DFT-r2SCAN run on Hf1 N1 Ti1 Zn1 (130) in Cmcm, no. 63 finished: surface energy = 2.06 J/m²
r²SCAN+rVV10 run on C6 Cs1 (0001) in R-3m, no. 166 finished: work function = 2.20 eV
DFT-r2SCAN run on C1 Li1 Na1 O3 in C2/m, no. 12 finished: magnetic moment = 0.00 μB per atom
DFT-r2SCAN run on As4 K1 Th3 (0001) in R-3m, no. 166, different surface termination finished: surface energy = 0.73 J/m²
RPBE run on Hf1 La1 N2 (10-14) in R-3m, no. 166 (remark: on (10−14), nearest to La and N) finished: energy of CH4's fragments side by side in RPBE = 0.46 eV
r²SCAN+rVV10 run on Se3 Sn1 Zr1 (100) in Pnma, no. 62 finished: surface energy = 0.30 J/m²
DFT-r2SCAN run on Br1 In1 in Fm-3m, no. 225 finished: calculated band gap = 1.44 eV; vs expt.: Br1 In1 (Cmcm): band gap 2.13 eV (single crystal, 2 K, wavelength-modulated absorption)
DFT-r2SCAN run on Mg1 O4 Te1 in Cmmm, no. 65 finished: magnetic moment = 0.00 μB per atom